DFT results

r²SCAN predicts that Al3Zr4Ge (Pmm2, No. 25) has a volume per atom of 19.6 Å³/atom.
r2SCAN+U+rVV10 predicts that FeMoO4Cl (P4/nmm) has a mass per unit volume of 3.69 g/cm^3 and an energy relative to the most stable decomposition products of 10 meV atom⁻¹.
r²SCAN predicts that VNb2SiN (Cmcm, No. 63) has a formation energy of -0.89 eV atom⁻¹.
GGA-PBE predicts that an AlRh2H2(103) slab (I4/mmm, No. 139) has a surface energy per unit area of 1.12 J m-2.
r²SCAN gives Si: the Si(001) surface with 1 C, 2 O and 3 H added, structure ef4863 an energy relative to the initial configuration of -0.74 eV.
r2SCAN with independent particles and HSE06's gap predicts that Hf11CaRb2N16 (P-3m1, No. 164) (gap: HSE06, wavelength: 589, thickness: 500) has a spread in the absorption edge across light polarizations of 0.04 eV, an α(589 nm) of 0.00 per μm, a maximum theoretical power conversion efficiency (PCE) of a solar absorber layer 500 nm thick of 3.6 % and an electronic contribution to the relative permittivity at the independent-particle level of 6.34.
GGA-PBE predicts that InIrBa (P4/nmm, No. 129) has a formation energy of -0.27 eV atom⁻¹.
GGA-PBE gives the H2N–Si–Si(CH2)–Br surface dimer under +1.5% strain an energy cost of strain and steric crowding of 1.06 eV per dimer and an ionization potential of 4.61 eV.
r2SCAN+rVV10 gives Ba11Te3S6F4 (R-3m, No. 166) a volume per atom of 31.8 Å³/atom.
GGA-PBE gives a W6Sr2P9(0001) slab (P-62m, No. 189) a WF of 1.83 eV.
VASP (HSE06 single points, Freysoldt) gives F (CN = 4) neighboring Sr (HfO2 host, Δμ(O) = −1 eV) (remark: Fermi level 2 eV below the conduction edge) a defect formation energy (DFE) of 0.100 eV.
GGA-PBE gives antifluorite Ir2P a volume per atom of 14.5 Å³/atom. In experiments on it, the volume is 14.19 Å³/atom (diffraction).
VASP (PBEsol with hybrid band edges) gives 4H-SiC, doped with 10^20.5 cm⁻³ Al, grown at 2200 °C with anion share 1 a log₁₀ of the free-hole density nh in cm⁻³ of 18.20 and a chemical-potential supersaturation of 0.116 eV.
r2SCAN, with faces that PET-OMat relaxed and DFT didn't gives UCaO4 (R-3m, No. 166) a formation energy ΔEf of a 5 nm nanocrystal, based on slabs optimized with a machine-learning force field alone of -3.409 eV atom⁻¹.
GGA-PBEsol predicts that Ga2Ta2Ti3C4 (R-3m, No. 166) (compare: mixture) has a PBEsol equilibrium volume of 12.42 Å³/atom and an energy of formation ΔEf (GGA-PBEsol) of -0.757 eV atom⁻¹.
r²SCAN gives BeAuIr3Rh5 (P4mm, No. 99) a magnetization M of 0.00 μB/atom.
r2SCAN+rVV10 gives an IrPtBrCl7(110) slab (C222, No. 21) (remark: may be polar) a surface energy per unit area of 0.36 J m-2.
r²SCAN predicts that MoK2O4 (P2_1/c, No. 14) has a self-trapping energy EST for electrons of 1.08 eV, a self-trapped electron level depth of 2.34 eV and a Mo-site electron polaron level below the conduction band edge of 2.34 eV.
r²SCAN predicts that Zn2Na3SbO6 (C2/m, No. 12) has a computed minimum direct energy gap of 2.95 eV.
r2SCAN+rVV10 predicts that a MgPbI4(10-10) slab (P-3m1, No. 164) has a surface energy per unit area of 0.23 J m-2.
r2SCAN+rVV10 predicts that α-SnSe (Pnma) has a volume per atom of 27.2 Å³/atom. In experiments on SnSe (Fm-3m), the volume is 27.27 Å³/atom (diffraction).
VASP (PBEsol) predicts that cubic BN, doped with 10^19.2 cm⁻³ Be, grown at 1700 °C with anion share 1 and 10^−3.5 bar of hydrogen, annealed at 575 °C (remark: hydrogen from H2 or its compound with the anion, whichever gives it the lower chemical potential) has a log₁₀ of the free-hole density nh in cm⁻³ of 18.57, an acceptor ionization energy of 0.174 eV and a chemical-potential supersaturation of -0.586 eV.
r2SCAN+rVV10 predicts that perovskite-type Rh3YB has a volume per atom of 14.4 Å³/atom. In the lab, it shows a volume of 14.44 Å³/atom (diffraction).
r²SCAN gives SrSiO3 (Pm-3m) a volume per atom of 9.8 Å³/atom. When SrSiO3 (C2/c) is measured, the volume is 14.92 Å³/atom (293 K, diffraction).